Simulation summary

At the r²SCAN level, CuPS3 (No. 136) shows a calculated band-gap energy of 1.41 eV. Measurements on CuPS3 (P42/mnm) find a band gap of 2.2 eV (298 K, UV-vis diffuse reflectance).

According to r2SCAN+rVV10, NaInSe2 (No. 43) has a calculated band-gap energy of 1.76 eV.

According to HSE, TaNb5As4Se10 (No. 107) has a calculated band-gap energy of 1.33 eV.

At the HSE level, CsHgCl (No. 129) shows a calculated band-gap energy of 4.00 eV.